| formula | symmetry | case | functional | remark | mean atomic volume [Å³/atom] | measured |
|---|---|---|---|---|---|---|
| GaSc2Sb | Cmcm, No. 63 | - | MACE-MPA-0 (machine-learned potential) | - | 23 | - |
| lithium gallium nitride (Li3GaN2) | Ia-3, No. 206 | - | PET-OMat-S (machine-learned potential) | - | 9 | volume = 9.20 Å³/atom (diffraction) |
| GaHgBr4 | P-1, No. 2 | - | PET-OMAD-S+D3(BJ) (machine-learned potential) | - | 28 | - |
| Rh4ZrY3 | P4/mmm, No. 123 | - | GGA-PBEsol | - | 19 | - |
| In8W | I4/mmm, No. 139 | - | GGA-PBEsol | - | 23 | - |
| AlAu5 | P4/mmm, No. 123 | biaxially strained by +0.8% in the (001) plane | MS0 | - | 17 | - |
| Al3NiCoIrZr3 | P-6, No. 174 | biaxially strained by +2.4% in the (0001) plane | r2SCAN meta-GGA | - | 16 | - |
| BiYO2Se | Cmcm, No. 63 | biaxially strained by +1.2% in the (100) plane | PET-OMAD-S (machine-learned potential) | - | 18 | - |
| La2O2Cl5 | Cmmm, No. 65 | - | GGA-PBEsol | - | 48 | - |
| tantalum nitride (TaN) | P63mc, No. 186 | - | GGA-PBEsol | - | 13 | TaN (P6/mmm): volume = 11.31 Å³/atom (diffraction) |
| Ag3Ca2BaO6 | C2/m, No. 12 | - | SOGGA | - | 14 | - |
| BiPt2PdTe | P21/m, No. 11 | - | PET-OMat-S (machine-learned potential) | doubtful: it relaxed to a cell whose proportions differ from the given one's by over 8% | 22 | - |
| NICl6 | P-421m, No. 113 | - | r²SCAN+D3(BJ) | - | 28 | - |
| Zr2TiWN4 | C2/m | -0.5% biaxial strain in the (100) plane | r2SCAN meta-GGA | - | 11 | - |
| InAg3P2O8 | C2/m, No. 12 | - | GGA-PBEsol | - | 13 | - |
| C2H7N3S2 | P-1 | at 1 GPa | r²SCAN+D3(BJ) | - | 9 | - |